## AsPrTe (space group Pnma, #62)
HSE06 hybrid DFT results
maximum site-projected spin moment: 1.999 μB

## barium gadolinium palladium oxide (BaGd₂PdO₅) (space group P4/mbm, #127), (101) surface plane, 8.7 Å film
r2SCAN meta-GGA results
maximum site-projected spin moment: 6.915 μB

## MnSe₃Sn₄Te₂ (space group Cm, #8)
revTPSS results
maximum site-projected spin moment: 4.287 μB

## Pt₃S₃Se₇V₂, 2D sheet
r2SCAN meta-GGA results
maximum site-projected spin moment: 1.265 μB

## calcium magnesium oxide (CaMgO₂), thin (010)-oriented layer, about 9 Å thick, with Cu for the outermost Mg
DFT (PBEsol) results
maximum site-projected spin moment: 0.550 μB

## lanthanum chromium fluoride (LaCrF₆) (space group Fm-3m, #225)
r2SCAN meta-GGA results
maximum site-projected spin moment: 2.548 μB

## strontium vanadium oxide (SrV₂O₅) (space group P2₁/m, #11)
TASK results
maximum site-projected spin moment: 1.097 μB

## perovskite F₃KNi
WC results
maximum site-projected spin moment: 1.557 μB
experiment: ordered moment = 1.9 μB (perovskite, for Ni, neutron diffraction)

## actinium copper fluoride (AcCuF₆) (space group R-3m, #166), (11-20) surface plane, 10.7 Å film
HSE06 hybrid DFT results
maximum site-projected spin moment: 1.221 μB

## titanium manganese oxide (TiMnO₄) (space group I-4m2, #119)
r2SCAN meta-GGA results
maximum site-projected spin moment: 2.831 μB

## Pu2O2S (space group P-3m1)
TASK results
maximum site-projected spin moment: 5.071 μB

## CoCuF6 (space group C2/m), Cd substituting for Cu, 1 in 4
BEEF-vdW results
remark: doubtful
maximum site-projected spin moment: 2.982 μB

## strontium indium chromium oxide (Sr₃InCrO₆) (space group R-3c, #167)
vdW-DF2 results
remark: not the ground state
maximum site-projected spin moment: 2.631 μB

## MnCo5Ge3 (space group P63/mcm), Zn substituting for Co (11-fold site), 1 in 20
BEEF-vdW results
remark: not the ground state
maximum site-projected spin moment: 2.829 μB

## TiVAl₂ intermetallic (space group I4/mmm, #139), (100) surface plane, 5.8 Å film
r2SCAN+SOC results
remark: doubtful
maximum site-projected spin moment: 2.034 μB
maximum on-site orbital magnetic moment (absolute value): 0.023 μB

## Pt₂NiCu₃ intermetallic, thin (001)-oriented layer, about 11 Å thick (on the ordered crystal's own axes), with Fe for the outermost Cu
HSE06 hybrid DFT results
maximum site-projected spin moment: 3.658 μB

## NiBi2F8 (space group C2/m), sheet, 1 layer
r2SCAN+rVV10 results
remark: not the ground state
maximum site-projected spin moment: 1.750 μB

## rhenium chromium oxide (ReCr₂O₆) (space group P4₂/mnm, #136)
r2SCAN+rVV10 results
maximum site-projected spin moment: 2.530 μB
experiment: ordered moment = 1.63 μB (for Cr, 2 K, neutron powder diffraction)

## Mn₃Sn intermetallic (space group P6₃/mmc, #194), (0001) surface plane, 4.2 Å film
DFT (PBEsol) results
maximum site-projected spin moment: 2.383 μB

## Hg4SSe3 (space group Pmn21), P substituting for Se (site 2 of 2), 1 in 12
M08-SO results
maximum site-projected spin moment: 0.070 μB

## rubidium iridium oxide (Rb₃IrO₄) (space group I4/mmm, #139)
vdW-DF2 results
maximum site-projected spin moment: 0.928 μB

## neptunium rhodium germanide (NpRh₂Ge₂) (space group I4/mmm, #139), (100) surface plane, 4.0 Å film
r2SCAN meta-GGA results
remark: doubtful: the result may have an error that comes from the set-up or the analysis
maximum site-projected spin moment: 3.656 μB

## lithium uranium oxide (LiUO₃) (space group R3c, #161), (11-20) surface plane, 10.8 Å film
DFT (PBEsol) results
maximum site-projected spin moment: 0.863 μB

## rhombohedral AlBiO₃ (space group R3c, #161), Ta_Bi defect, 1 in 8
r2SCAN meta-GGA results
remark: doubtful: two programs disagree under PBEsol
maximum site-projected spin moment: 1.247 μB